DFT results

fluorite calcium difluoride by DFT (PBE) -> static εr 9 [observed: static permittivity 6.76 (fluorite, at 1 MHz)]
chalcopyrite ZnSnP2 in I-42d by revPBE+D3 -> static εr 14 [observed: static permittivity 10 (chalcopyrite, 300 K)]
CsCl-type TlBr in Pm-3m by HSEsol -> static εr 56 [observed: static permittivity 30 (CsCl type, at 0.5-1 MHz)]
TbPO4 in I41/amd by PBE0 -> static εr 8 [observed: static permittivity 8.5 (ceramic, microwave frequency)]
rock-salt CaO in Fm-3m by HSE06+D3 -> static εr 13 [observed: static permittivity 11.8 (283 K, dielectric measurement at 2 MHz)]
chalcopyrite zinc silicon diphosphide by RPBE -> static εr 12 [observed: static permittivity 11.52 (average over crystal directions)]
stibiocolumbite (NbO4Sb) by HSEsol -> static εr 66
BaGa2Ge2O8 in P21/c by revPBE+D3 -> static εr 8 [observed: static permittivity 7 (P21/a, ceramic, at ~13 GHz, 98% dense)]
spinel CdCr2O4 in Fd-3m by PBEsol+U (remark: on the crystal relaxed again in that, with a U of 2.8 eV on Cr) -> static εr 11
double perovskite Ca2InNbO6 by DFT (r2SCAN) -> static εr 27 [observed: Ca(In0.5Nb0.5)O3 (alloy, perovskite): static permittivity 30 (ceramic, microwave frequency)]
lead monoxide in P4/nmm by PBE+D3 -> static εr 17 [observed: static permittivity 25.9 (tetragonal)]
chalcopyrite zinc silicon diarsenide by DFT (PBE) -> static εr 15
orthorhombic terbium manganite by r2SCAN+D4, with HSE06's ε∞ -> static εr 17 [observed: static permittivity 18.33 (single crystal, along b, 5 K, infrared reflectivity)]
potassium chromate(VI) in Pnma by DFT (r2SCAN) -> static εr 7 [observed: static permittivity 7.3 (293 K)]
LiBa4Ta3O12 in P63mc by r2SCAN0 -> static εr 33 [observed: LiBa4Ta3O12 (8H): static permittivity 28 (polycrystal, 298 K)]
Li2MoO4 in R-3 by revPBE -> static εr 6 [observed: static permittivity 5.5 (ceramic, microwave frequency)]